According to DFT-LDA, Ba2Ru3O8 in C2/m (-1.2% biaxial strain in the (001) plane) has a density of states within about 0.4 eV of the Fermi level of 0.661 states/eV per atom.
According to DFT (PBEsol), CrAl in Fd$\bar{3}$m ((110) biaxial strain, ε = +1.5%) has a mean in-plane stress, positive in tension of 3.677 GPa.
At the r²SCAN+D3(BJ)-ATM level, monoclinic benzene (C6H6) in P21/c (-3% biaxial strain in the (001) plane) shows a volume of 9.0 Å³/atom. In experiments on unstrained C6H6 (P21/c), the volume is 8.58 Å³/atom (296 K, diffraction).
At the r2SCAN meta-GGA level, Sc$_{6}$Ru$_{4}$FeCo in P4/mmm (+3% [100] uniaxial strain, lateral dimensions fixed) shows a density of states within about 0.4 eV of the Fermi level of 0.706 states/eV per atom, a spin polarisation near the Fermi level of -27.90 % and a largest spin moment on one atom of 2.836 μB.
At the r2SCAN meta-GGA level, Ni$_{6}$ZnIn in P$\bar{6}$m2 (FM) shows a formation energy of -0.06 eV/atom.
According to DFT (PBEsol), SrPb$_{2}$Te$_{3}$ in P$\bar{3}$m1 has a formation energy of -0.80 eV/atom.
At the HISS level, Ba2PtCu in R3m (-1.5% biaxial strain in the (0001) plane) shows a theoretical band gap of 0.00 eV.
At the HSE06 hybrid DFT level, ordered GaAs$_{0.2}$Sb$_{0.8}$ in I$\bar{4}$ shows a theoretical smallest direct gap of 0.862 eV. When GaAs0.2Sb0.8 (alloy, F-43m) is measured, the band gap is 0.68 eV (polycrystal, 300 K, optical).
At the PET-MAD-S 1.6 (machine-learned potential) level, Ti$_{2}$NbN$_{3}$ in Immm ((010) biaxial strain, ε = -1%) shows an energy relative to the unstrained cell of 4.018 meV/atom and a mean in-plane stress, positive in tension of -6.682 GPa.
According to rVV10, AmNTe in P4/nmm has a formation energy of -0.94 eV/atom.
According to BLYP, MgCd$_{3}$S$_{2}$Se$_{2}$ in R3m has an electron effective mass of 0.12 m_e.
At the vdW-DF2 level, MnFe$_{3}$Al$_{2}$ in Cmmm (pressure: 8 GPa) shows a density of states within about 0.2 eV of the Fermi level of 0.914 states/eV per atom, a spin polarisation near the Fermi level of 40.68 % and a largest spin moment on one atom of 1.368 μB.
According to PET-OMAD-S (machine-learned potential), SnGe$_{4}$Si in P3m1 (remark: without LO-TO splitting) has a highest zone-center phonon of 371 cm-1.
According to r2SCAN meta-GGA, TiWRu$_{3}$Co$_{3}$ in P$\bar{4}$m2 (+2% equibiaxial strain in (100), other strain components zero) has a theoretical band gap of 0.00 eV.
At the r2SCAN meta-GGA level, Cs2AgBiCl6 double perovskite in Fm-3m (-0.75% biaxial strain in the (001) plane) shows a theoretical band gap of 2.12 eV. As measured, unstrained Cs2AgBiCl6 (cubic double perovskite, Fm-3m) has a band gap of 2.77 eV (powder, optical absorption).
According to rVV10, C5H7N11O6 in P-1 (at 4 GPa) has a theoretical band gap of 1.47 eV.
According to WC, ordered Sn$_{0.75}$Ge$_{0.25}$O$_{2}$ in Immm has a theoretical band gap of 1.06 eV.
According to mBEEF, La3Si2C2 in I4/mmm has a formation energy of -0.39 eV/atom.
At the r2SCAN meta-GGA level, 1T-PdSe2 in P-3m1 (-1.2% uniaxial strain along [0001]) shows a density of states within about 0.2 eV of the Fermi level of 0.374 states/eV per atom, a mean Fermi velocity of 5.109 10⁵ m/s, an energy relative to the unstrained cell of 0.310 meV/atom and a uniaxial stress, positive in tension of -0.391 GPa.
According to SCAN, TiIrCuIn in F$\bar{4}$3m (at the lattice parameters of ZrIrCuIn) has a density of states within about 0.2 eV of the Fermi level of 0.832 states/eV per atom and a mean Fermi velocity of 3.035 10⁵ m/s.
According to DFT (PBEsol), NbPt in P2/m (strained +3.38% in shear between [001] and [010]) has a density of states within about 0.2 eV of the Fermi level of 0.564 states/eV per atom, an energy relative to the unstrained cell of 5.601 meV/atom and a shear stress of 3.325 GPa.
According to HSE06 hybrid DFT, LuVNO in P4/mmm ((001) biaxial strain, ε = +3%) has a volume of 12.5 Å³/atom.
According to r²SCAN+rVV10, WRh$_{7}$ in Fm$\bar{3}$m has a theoretical band gap of 0.00 eV.
According to r2SCAN meta-GGA, Ni$_{2}$CoPb in F$\bar{4}$3m (at the lattice parameters of Ni$_{2}$CoSn) has a magnetic moment of 0.52 μB/atom.
According to MS-B86bl, CeSi$_{2}$ in I4$_{1}$/amd has a theoretical band gap of 0.00 eV. In experiments on it, the band gap is 0 eV (a metal, no gap).
At the MS-B86bl level, ScRh4In3 in Pmmm (+3% uniaxial strain along [010], other dimensions held) shows a density of states within about 0.2 eV of the Fermi level of 0.318 states/eV per atom.
According to DFT (PBEsol), Al$_{5}$PtNi$_{2}$ in I4/mmm has an elastic constant C33 of 192.4 GPa, an elastic constant C44 of 71.21 GPa, a Poisson's ratio (Hill average) of 0.318, a longitudinal speed of sound in a polycrystal of 5.854 km/s, a transverse speed of sound in a polycrystal of 3.022 km/s and an elastic Debye temperature of 425.7 K.
According to DFT (PBEsol), FePd$_{4}$Pt$_{4}$ in C2/m (remark: without LO-TO splitting) has a highest zone-center phonon of 213 cm-1.
At the HSE06 hybrid DFT level, Nb$_{2}$MnFeIr$_{2}$Al$_{2}$ in P$\bar{4}$m2 (remark: doubtful: the cell isn't fully relaxed) shows a magnetic moment of 0.17 μB/atom.
At the r2SCAN meta-GGA level, In$_{2}$Al$_{5}$P$_{3}$As$_{4}$ in R3m (pressure: 1 GPa) shows a lattice constant a of 4.017 Å, a lattice constant c of 69.10 Å, a density of 3.905 g/cm³, a mean distance to the nearest neighbour of 2.436 Å, a shortest distance from Al to its first shell of neighbours of 2.347 Å and a longest distance from Al to its first shell of neighbours of 2.457 Å.
At the DFT (PBEsol) level, TaGeSb in P4/nmm shows a volume of 18.7 Å³/atom.
According to HSE06 hybrid DFT, MgCdSSe in R3m (-0.75% uniaxial strain along [0001]) has a volume of 25.7 Å³/atom.